Compound, Symmetry, System, Theory, Remark, Result, experimental value
SrCd2Bi2, P-3m1, -, HSE12s, without LO-TO splitting, top optical phonon 122 cm-1, -
RbKSb2S4, C2, -, DFT (r2SCAN), without LO-TO splitting, top optical phonon 338 cm-1, -
PbZnSeTe, Cc, -, DFT (r2SCAN), -, long-wavelength refractive index (mean over directions) 3.162, -
Cs2PbBrI3, Immm, -, r2SCAN+SOC, -, volume 51.5 Å³/atom, -
InSnSb, P3m1, under uniaxial strain of +1.5% in the [0001] direction, LAK, -, density of states within about 0.2 eV of the Fermi level 0.360 states/eV per atom; mean Fermi velocity 7.423 10⁵ m/s, -
WPtCuZn, F-43m, -, DFT-PBEsol, -, "density of states within about 0.2 eV of the Fermi level 0.815 states/eV per atom; mean Fermi velocity 3.237 10⁵ m/s; Drude plasma energy (mean over directions) 4.530 eV; resistivity times mean free path, ρλ (mean over directions) 9.499 10⁻¹⁶ Ω m²", -
Ga2AlB2N5, R3m, -, DFT (r2SCAN), -, energy of formation -0.74 eV/atom, -
MgHg2S3, Cc, -, PBE0, -, calculated smallest direct gap 2.244 eV, -
Mg2La2CuAgP4, Cm, -, DFT-PBEsol, -, volume 20.7 Å³/atom, -
Hf2In2N, R-3m, -, DFT (r2SCAN), -, lattice constant a 3.250 Å; lattice constant c 30.59 Å; density 10.70 g/cm³; mean distance to the nearest neighbour 2.486 Å; shortest distance from N to its first shell of neighbours 2.251 Å; longest distance from N to its first shell of neighbours 2.251 Å, -
TeSe2, C2/m, -, PBE0, -, calculated smallest direct gap 2.054 eV, -
KNaLi2Se2, P4mm, -, DFT-PBEsol, -, shear modulus (Hill average) 15.19 GPa; Young's modulus (Hill average) 38.59 GPa; elastic constant C11 58.75 GPa; elastic constant C12 8.58 GPa; elastic constant C13 20.76 GPa, -
VMo, Pm-3m, -, DFT (r2SCAN), without LO-TO splitting, top optical phonon 300 cm-1, -
SrO2, Immm, at 2.5 GPa, DD-r2SCANH, -, calculated smallest direct gap 6.164 eV, -
scheelite-type CaMoO4, I41/a, +3% uniaxial strain along [110], r2SCAN0, -, calculated smallest direct gap 6.069 eV, "unstrained CaMoO4 (tetragonal scheelite, I41/a): band gap 4.5 eV (single crystal, optical absorption)"
BeAu2GeO4, I-4, -, DFT (LDA), -, density of states within about 0.4 eV of the Fermi level 0.513 states/eV per atom, -
D022 TaPt3, I4/mmm, -, LDA (VWN), -, density of states within about 0.2 eV of the Fermi level 0.402 states/eV per atom; mean Fermi velocity 5.172 10⁵ m/s, -
NbSnS2Se2, P-6m2, under 1 GPa, TASK, -, density of states within about 0.2 eV of the Fermi level 0.603 states/eV per atom, -
La2Ni8PtSi, Immm, -, SevenNet-0 (machine-learned potential), without LO-TO splitting, top optical phonon 327 cm-1, -
PtCu2Al, F-43m, -, MS-PBEl, -, calculated band gap 0.00 eV, -
K2MgGeSe4, I-42m, -, MS-B86bl, -, volume 29.4 Å³/atom, -
W2Mo4Co3Ru, Amm2, -, DFT-PBEsol, doubtful: the cell and its end members may not have kept one structure, energy of mixing from WMo2Co2 and WMo2Ru2 in the I4mm structure -1.885 meV/atom, -
Ga4SiGeTe2, I-4, -, PET-OMat-S (machine-learned potential), -, bulk modulus 44 GPa, -
CdBe2STe2, C222, -, hybrid DFT (HSE06), doubtful, mean electron mass 0.21 m_e, -